DFT results

| Compound | Symmetry | System | Method | Remark | Cell volume per atom [Å³/atom] | expt. |
|---|---|---|---|---|---|---|
| PdAuInGe | No. 156 | - | SevenNet-0 (machine-learned potential) | doubtful: it relaxed to a cell whose proportions differ from the given one's by over 8% | 20.3 | - |
| MoNbN2 | No. 194 | - | r2SCAN+SOC | - | 10.4 | - |
| PtGa3 | No. 223 | - | DFT-LDA | - | 15.0 | - |
| hcp magnesium metal | No. 194 | - | PET-MAD-S 1.6 (machine-learned potential) | - | 22.8 | volume 23.79 Å³/atom (diffraction) |
| MgCd2Te3 | P3m1 | - | DFT-LDA | - | 32.4 | - |
| ZrMoN | P3m1 | - | r2SCAN meta-GGA | - | 14.1 | - |
| Ti2CuRu | No. 123 | - | GGA-PBEsol | - | 14.0 | - |
| Ir2Sr | No. 227 | - | GGA-PBE | - | 19.4 | - |
| Cu3Au-type Ir3Ta | - | - | DFT-LDA | - | 14.3 | volume 14.70 Å³/atom (diffraction) |
| layered LiCoO2 | R-3m | at 10 GPa | GGA-PBEsol | - | 7.5 | LiCoO2 (R-3m) at ambient pressure: volume 8.04 Å³/atom (298 K, diffraction) |
| NiAs-type PbPt | - | - | DFT-LDA | - | 21.7 | volume 21.49 Å³/atom (diffraction) |
| CuAu-I Ga0.5Al0.5As | - | -2.4% uniaxial strain along [001] | PBE+D3(BJ) | - | 22.8 | - |